Calculated properties

At the PBE0 level, TiSi2GeO8 (P-1, triclinic) (at a pressure of 4 GPa) shows a calculated bandgap of 4.29 eV.
At the DFT (PBE) level, GeSi2N4 (Pm, monoclinic) shows a static dielectric constant of 8.9.
According to DFT (PBE), LaTaO4 (P-4m2) has a formation energy of -2.88 eV/atom.
According to r2SCAN meta-GGA, LiMnNiF6 (C2/c, monoclinic) has a net magnetic moment μ of 0.67 μB/atom.
According to HSE06@PBE, a sheet of GeBiSbTe4 (remark: doubtful) has an ionization energy of 5.42 eV.
According to LAK, Fe4PtNi5 (P2/m, monoclinic) (ε_biax = -4.5% in the (100) plane) has an electronic DOS in a window of about ±0.2 eV centered on the Fermi energy of 0.576 states/eV per atom, a spin polarization ratio near the Fermi energy of -57.96 % and a largest single-site spin moment (m_max) of 3.006 Bohr magnetons.
According to GFN1-xTB (tight binding), Ga4As3Sb (Pmm2, orthorhombic) has a min. optical phonon freq. at Γ (imag. as negative) of 37.93 cm-1.
According to r2SCAN meta-GGA, ReSTe (P-6m2) has an electronic DOS in a window of about ±0.2 eV centered on the Fermi energy of 0.837 states/eV per atom.
At the r2SCAN meta-GGA level, Pb2SnSe3 (P-3m1, trigonal) shows an atomic volume of 28.7 Å³/atom.
According to DFT (PBE), Sn2Ge2SeTe3 (Cm) (+1.5% uniaxial strain along [001], other dimensions held) (remark: doubtful: the gap is so narrow that the bands may be inverted) has a hole eff. mass (directional harmonic avg.) of 0.404 m_0.
According to LAK, V2W3 (C2/m, monoclinic) (under uniaxial strain of +3.6% in the [001] direction, other dimensions fixed) has an electronic DOS in a window of about ±0.2 eV centered on the Fermi energy of 0.645 states/eV per atom.
At the DFT (PBEsol) level, Y2GeO5 (C2/c, monoclinic) (ε_biax = -1.2% in the (100) plane) shows a strain energy of 1.719 meV/atom and an avg. in-plane stress (+ = tension) of -1.378 GPa.
According to DFT (PBE), Mg2LaTaO6 (C2/m, monoclinic) has an atomic volume of 13.8 Å³/atom.
At the DFT (PBE) level, Al4C2Sn (R3m, rhombohedral) shows a calculated density of 3.783 g/cm^3, a mean NN distance of 2.164 Å, a lattice parameter along the a axis of 3.267 Å, a c-axis lattice parameter of 35.72 Å and an average nearest-neighbor distance at the 4-coordinate Sn site of 3.144 Å.
According to WC, Mn5Sn3 (P6_3/mcm, hexagonal) has a net magnetic moment μ of 1.92 μB/atom. In experiments on Mn5Sn3 (hexagonal NiIn type, P63/mmc), the saturation moment per atom is 0.769 μB.
According to DFT (PBEsol), scheelite-type SrWO4 (under uniaxial strain of +1.2% in the [001] direction) has an electron band mass of 2.90 m_0.
At the r2SCAN meta-GGA level, SnGeSiO6 (Cc) shows an electron band mass of 0.40 m_0.
According to DFT (PBEsol), tetragonal LaC2 (I4/mmm) has an atomic volume of 16.5 Å³/atom. Experiment gives LaC2 (I4/mmm) a volume of 16.95 Å³/atom (diffraction).
At the DFT (PBE) level, TaNbW2C2N2 (Pmm2, orthorhombic) (ε_biax = +1.5% in the (001) plane) shows an electronic DOS in a window of about ±0.2 eV centered on the Fermi energy of 0.108 states/eV per atom.
According to DFT (PBEsol), CdZn4S4Se (R3m, rhombohedral) has a lattice parameter along the a axis of 3.885 Å, a c-axis lattice parameter of 48.01 Å, a calculated density of 4.614 g/cm^3 and a mean NN distance of 2.350 Å.
At the DFT (PBE) level, Pb2HfSnO6 (I4/m, tetragonal) shows an atomic volume of 14.0 Å³/atom.
At the r2SCAN meta-GGA level, SrBiMnO4 (C2, monoclinic) shows a net magnetic moment μ of 0.57 μB/atom.
According to r²SCAN+rVV10, Bi2Sb2Se3STe2 (Cm, monoclinic) (remark: doubtful: it includes the strain energy of another functional's geometry) has a relative energy E_rel (reference: Pm ordering) of -1.901 meV/atom.
According to r2SCAN meta-GGA, SrBaHf2O6 (P4/mmm, tetragonal) (remark: doubtful: it includes the strain energy of another functional's geometry) has a formation energy of -3.74 eV/atom.